DFT results

HSE predicts that the (110) surface of K3NbO2S2 [Fmm2] (10.3 Å film) has a calculated lowest direct bandgap of 3.679 eV.
LDA gives a (101) thin film of tantalum diarsenide (TaAs2) (thickness ≈ 10 Å) a vacuum work function of 4.97 eV.
Experiment gives undoped Cu2ZnGeS4 (I-4) a band gap of 2.25 eV (single crystal, spectroscopic ellipsometry at room temperature). HSE predicts that Se substituting for Ge in kesterite Cu2ZnGeS4 [I-4] (1 in 4) has a calculated widest band gap in the vicinity of the Fermi level of 1.017 eV and a calculated energy gap between occupied and unoccupied states of 1.017 eV.
r2SCAN+D3(BJ)+SOC predicts that the (110) surface of SnGe3 [I-42d] (6.3 Å film, hydrogen-capped) has an electron affinity (EA) of 3.40 eV.
r²SCAN gives Cr substituting for Al in Ti4AlN3 [P63/mmc] (12.5% Cr) (remark: doubtful: the moment doesn't fit the electron count, so bands are partly filled on this k-mesh) a calculated energy gap between occupied and unoccupied states of 0.000 eV.
r²SCAN gives TaNi6Zn [P-6m2] a lattice parameter a of 5.101 Å and a lattice constant c of 4.087 Å.
r2SCAN+D3(BJ) predicts that a nanosheet of Sn2TeSe6 [C2/m] (1L) has a valence band maximum below the vacuum level of 5.80 eV.
r²SCAN predicts that the (110) Zr4CoPt surface [P4/mcc] (film thickness 9.1 Å) has a mean nearest-neighbour distance of 2.645 Å, a vertical distance between the film's topmost and bottommost nuclei of 8.322 Å and a min. internuclear distance of 2.414 Å.
PET-MAD-S 1.6 (machine-learned potential) predicts that the (010) Ag2Al surface [Cm] (film thickness 5.8 Å) has a surface energy per unit area of 1.06 J/m².
HSE gives the (100) MnNi4Ge surface [C2/m] (film thickness 7.5 Å) a calculated band-gap energy of 0.00 eV.
r²SCAN gives the (10-11) surface of hexagonal diamond Si [P63/mmc] (7.3 Å film, hydrogen-capped) an electron affinity (EA) of 3.62 eV.
GGA-PBEsol gives a (10-10) thin film of Sr3PdSn3Bi2 (slab thickness of about 14 Å, indexed in the ordered cell, Sr atoms nearest the surface replaced with Ca) a DOS within ~0.2 eV of EF of 0.338 states/eV per atom.
GGA-PBEsol gives substitutional Ga on the Zn site in LaPdZnGe2 [I-4m2] (1 in every 5 substituted) a substitutional energy of 0.13 eV.
HSE predicts that the (100) AgHg2BSe4 surface [I-4] (film thickness 8.6 Å) has a calculated lowest direct bandgap of 1.660 eV.
GGA-PBEsol predicts that the (10-10) surface of TaNbN [P-3m1] (10.7 Å film) has a surface energy per unit area of 3.27 J/m².
r²SCAN predicts that the (110) Sc2HfIn3 surface [P4/mmm] (film thickness 8.9 Å) has a calculated band-gap energy of 0.00 eV.